DFT results

formula  symmetry  case  functional  remark  calculated bandgap [eV]  measured
Ge5Si2C  P3m1  -  HSE06  -  0.0  -
TaAl  P21/m  -  rev-vdW-DF2  -  0.0  TaAl (phase not stated): band gap 0 eV (metallic, no gap)
Ca2MgTe3  P-3m1  -  DD-r2SCANH  -  2.9  -
GeS2 (germanium(IV) sulfide)  P3121  +1.5% equibiaxial strain in (0001)  HISS  -  3.6  unstrained GeS2 (amorphous): optical gap 3.15 eV
NaSeO4  P-1  -  HSE06  -  5.5  -
rock-salt zinc(II) oxide  Fm-3m  +1.5% uniaxial deformation along [001]  QSGW  doubtful: the differences between the cells may be largely numerical noise or rounding  3.7  unstrained ZnO (phase not stated): band gap 3.4 eV (Zn-excess phosphor)
Ga2AlN3  Imm2  -1% equibiaxial strain in (001)  HSE06  -  3.8  Ga2AlN3 (alloy, P63mc): band gap 4.09 eV (film, photoluminescence peak)
Mg4ZnS3Se2  R3m  -1% equibiaxial strain in (0001)  r²SCAN  -  2.8  -
V3S2Se3Te  Cm  -  HSE06+D3(BJ)  -  0.5  -
Li2CdSiSe2STe  Cm  +2.4% biaxial strain in the (001) plane  DD-r2SCANH  -  2.8  -
MgWRh2  P4/mmm  -  HSE06  -  0.0  -
TiSi2C3  P3m1  10 GPa  GW (G0W0@PBE)  -  1.7  -
Sr2K2NiO2S2  I4/mmm  -  r2SCAN+rVV10  -  0.0  -
RbCuO2  Cmcm  lattice parameters set to CsCuO2 values  DD-r2SCANH  -  4.5  -
NaLiSe  P42/mmc  -  RS-DDH  -  4.1  -
Al2TeS2  Cc  -  HSE06  -  2.1  -